Computed values

## WSeTe (P6$_3$mc, hexagonal)
PET-OMAD-S+D3(BJ) (machine-learned potential) results
volume: 20.7 Å³/atom

## zinc-blende InAs (F-43m)
DFT-PBE results
volume: 29.7 Å³/atom
experimental value: volume 27.79 Å³/atom (diffraction)

## AlV3 (Fm-3m)
MS2 results
volume: 13.7 Å³/atom

## RuZrSrBaO$_6$ (Cm, monoclinic)
MACE-MPA-0 (machine-learned potential) results
volume: 14.0 Å³/atom

## Ba$_4$Cl$_5$F$_3$ (Pm, monoclinic)
DFT-PBEsol results
volume: 24.7 Å³/atom

## InGaSe$_2$ (indium gallium selenide) (Pm, monoclinic)
SevenNet-l3i5+D3(BJ) (machine-learned potential) results
volume: 27.0 Å³/atom

## InAl$_5$P$_2$As$_3$Sb (Cm, monoclinic)
DFT-r2SCAN results
volume: 23.9 Å³/atom

## hexagonal diamond Sn (P63/mmc)
DFT-PBEsol results
volume: 34.6 Å³/atom
experimental value: Sn (I41/amd): volume 27.06 Å³/atom (298 K, diffraction)

## Rb$_4$Ca$_3$CdCl$_{12}$ (rubidium calcium cadmium chloride) (Im$\bar{3}$m, cubic)
DFT (LDA) results
volume: 27.9 Å³/atom

## Ni-Ir compound Ni$_3$Ir (Pm$\bar{3}$m, cubic)
SevenNet-l3i5 (machine-learned potential) results
volume: 11.6 Å³/atom

## YInGe2O7 (C2)
DFT-PBE results
volume: 13.9 Å³/atom

## Cu3Au-type PtCu$_3$
EAM (force field) results
volume: 11.8 Å³/atom

## K$_2$MgZnF$_6$ (potassium magnesium zinc fluoride) (Fm$\bar{3}$m, cubic)
PET-MAD-S 1.6 (machine-learned potential) results
volume: 12.9 Å³/atom

## Cr-Mo compound Cr$_3$Mo (Fm$\bar{3}$m, cubic)
MACE-MPA-0 (machine-learned potential) results
volume: 13.0 Å³/atom

## Al$_2$PSb (Pmn2$_1$, orthorhombic)
DFT-PBE results
volume: 25.1 Å³/atom

## Pd12InPb3 (Im-3m)
DFT-r2SCAN results
volume: 16.7 Å³/atom

## LiGaS$_2$ (lithium gallium sulfide) (I$\bar{4}$2d, tetragonal)
DFT-PBEsol results
volume: 20.1 Å³/atom
experimental value: LiGaS2 (Pna21): volume 19.90 Å³/atom (diffraction)

## beta-cristobalite SiO2 (I-42d)
non-SCC DFTB (tight binding) results
volume: 14.1 Å³/atom
experimental value: SiO2 (P3221): volume 13.03 Å³/atom (diffraction)

## Ta2TeSe2S (P3m1)
rev-vdW-DF2 results
volume: 22.8 Å³/atom

## AlInGa2Sb4 (Pm, no. 6)
revPBE+D3(BJ) results
volume: 30.0 Å³/atom

## B32 CdLi
PET-OMat-S (machine-learned potential) results
volume: 19.2 Å³/atom

## BaPbSn$_2$O$_6$ (barium lead tin oxide) (I$\bar{4}$2m, tetragonal)
DFT-PBE results
volume: 14.4 Å³/atom

## Hf$_2$InN$_3$ (hafnium indium nitride) (Immm, orthorhombic)
PET-OMat-S (machine-learned potential) results
volume: 12.2 Å³/atom

## MgCd2ZnTe4 (Cm)
PET-OMat-S (machine-learned potential) results
volume: 34.1 Å³/atom